With PET-MAD-S 1.6 (machine-learned potential), we obtain for a neutral Pt vacancy in NbRu2Pt in P4/mmm (32-atom cell, from the pure elements) a formation enthalpy of 3.8 eV. Calculations on a (110)-oriented film of PdNi2Zn3 (approx. thickness 8 Å, Pt instead of the outermost Ni) with BEEF-vdW yield an electron work function of 4.8 eV. With DFT (r2SCAN), we obtain for Co4Ni3 in #176 an enthalpy of formation of 0.0 eV per atom. Calculations on a neutral vacant Al site (site 2 of 2) in In5Al2As7 in #1 (supercell size: 28 atoms) with DFT (r2SCAN) yield an average outward displacement of the defect's nearest neighbors of -0.167 Å and a largest displacement of a host atom of 0.314 Å. Calculations on ordered In0.375Ga0.625As in #1 with SG4 yield a computed energy gap between occupied and unoccupied states of 0.032 eV. Calculations on Cd2Zn2Hg2S5Te in #1 with PET-OMat-S (machine-learned potential) yield a S-wave velocity of the polycrystalline material of 1.876 km/s and a Debye characteristic temperature from elastic data of 212.1 K. Calculations on the (110) facet of MoFe2Pt3 in #123 (7.6 Å slab) with WC (remark: doubtful: it includes the strain energy of another functional's geometry) yield a γ_surf of 2.8 J/m². Calculations on an As substitutional on S (site 3 of 5) in NaPS3 in #11 (substituted fraction x = 1/24) with r2SCAN+D3(BJ) yield a net magnetic moment of the simulation cell (spin only) of 1 μB and a maximum local spin moment of 0.331 μB. With hybrid DFT (HSE06), we obtain for a Pb substitutional on Sn in ZrRhSn in #190 (substituted fraction x = 1/12) a substitutional energy of 0.9 eV. Calculations on a Fe substitutional on Mn in a sheet of Mn2CoO6 (doped with 25% iron) with HSE03 (remark: not the ground state; doubtful) yield a maximum local spin moment of 3.028 μB. Calculations on an Ag substitutional on Pd (site 2 of 3) in SrPd12 in #71 (substituted fraction x = 1/24) with DFT (r2SCAN) yield a lattice parameter a of 5.234 Å, a cell length b of 9.108 Å, a lattice parameter c of 9.129 Å, an average bond length at the dopant site (14 nearest neighbors) of 2.972 Å and a ΔV/V (per-atom volumes) of 0.510 %. Calculations on ErRuAuSn in I-4m2 with DFT-PBEsol yield a density of 12.97 g/cm³, a mean NN distance of 2.902 Å, an average distance from Au to its 8 nearest neighbors of 2.902 Å and an average distance from Ru to its 8 nearest neighbors of 2.902 Å. Calculations on a Ge substitutional on Ga (next to 1 Ga and 3 Se) in In2Ga2Se3Te in #1 (substituted fraction x = 1/8) with DFT (r2SCAN) yield a computed largest gap near EF of 0.397 eV and a computed energy gap between occupied and unoccupied states of 0.000 eV. With HSE06+D3, we obtain for tetradymite (Bi2Te2S) a computed largest gap near EF of 0.837 eV and a computed energy gap between occupied and unoccupied states of 0.837 eV. When Bi2Te2S (R-3m) is measured, the band gap is 0.22 eV (polycrystal, from the Seebeck coefficient against temperature). With r2SCAN+D3(BJ), we obtain for a neutral vacant Zr site in ordered Hf0.5Zr0.5S2 in #15 (pure-element reservoirs, 36-atom supercell) a formation enthalpy of 9.2 eV. With hybrid DFT (HSE06), we obtain for a Sn substitutional on Bi in Y2Ge2Bi in #127 (substituted fraction x = 1/6) a density of states within about 0.4 eV of the Fermi energy of 0.411 states/eV per atom. With MGGAC, we obtain for the (001) surface of Pb2CdS3 in Immm (6.1 Å film) an ionization potential (IP) of 4.6 eV. Calculations on MgZn2N2 in P-3m1 with HSEsol yield a computed smallest direct gap of 1.448 eV. With HLE17, we obtain for CrClBr2 in #12 a net magnetization of 0.8 μ_B/atom. With r2SCAN+rVV10, we obtain for MnPtSe3S in #6 an isotropic shear modulus μ (Hill approximation) of 23.10 GPa, an E_Hill of 57.67 GPa, a maximum local spin moment of 3.354 μB, an enthalpy of mixing ΔH_mix from the P2/m end members MnPtSe4 and MnPtS4 of 7.032 meV atom⁻¹ and an isotropic Poisson ratio (VRH) of 0.248. With rMS-RPBEl, we obtain for a neutral Al-on-Y antisite in Y2NiAl8 in #123 (supercell size: 33 atoms) a density of states within about 0.4 eV of the Fermi energy of 0.336 states/eV per atom. Calculations on the (001) facet of BaAgBiS3 in #11 (8.8 Å slab) with PET-OMAD-S+D3(BJ) (machine-learned potential) yield a γ_surf of 0.6 J/m². With DFT (r2SCAN), we obtain for a neutral H interstitial defect in Hf2CrN3 in #71 (pure-element reservoirs, 30-atom supercell) (remark: doubtful: it includes the strain energy of another functional's geometry) a formation enthalpy of 1.8 eV. With DFT (r2SCAN), we obtain for Cd substituting for Au in TiAu4 in C2/m (1 in 24) a substitutional energy of 0.4 eV. With DFT (r2SCAN), we obtain for a Ge substitutional on In in Ca2Au3InAl4 in #115 (substituted fraction x = 1/4) a density of states within about 0.4 eV of the Fermi energy of 0.371 states/eV per atom. With r2SCAN+D3(BJ), we obtain for MnS6F2 in #12 (remark: not the ground state) an electron effective mass m* of 0.90 m_e. Calculations on the (010) facet of Mg2Ir2Al in #71 (11.1 Å slab) with DFT (r2SCAN) yield a mean NN distance of 2.508 Å, a film thickness (nucleus to nucleus) of 10.31 Å and a shortest interatomic distance of 2.354 Å. With hybrid DFT (HSE06), we obtain for a Zn substitutional on Co in TaRuCoPt in #47 (substituted fraction x = 1/8) a density of states within about 0.4 eV of the Fermi energy of 0.319 states/eV per atom. With AM05, we obtain for Ti2C in #141 a density of states within about 0.4 eV of the Fermi energy of 0.530 states/eV per atom. Calculations on the (100) facet of ordered Cd0.4Zn0.6S in #5 (4.4 Å slab) with DFT (r2SCAN) yield an ionization potential (IP) of 6.4 eV. Calculations on a neutral H interstitial defect in Hf3VO8 in #12 (supercell size: 36 atoms) with r2SCAN+rVV10 yield a net magnetic moment of the simulation cell (spin only) of 4 μB and a maximum local spin moment of 1.559 μB. Calculations on L12 CrPt3 in Pm-3m with HSE12s yield a net magnetization of 0.7 μ_B/atom. Measurements on CrPt3 (Pm-3m) find a saturation moment per atom of 0.545 μB (Cu3Au type, 0 K, ordered state).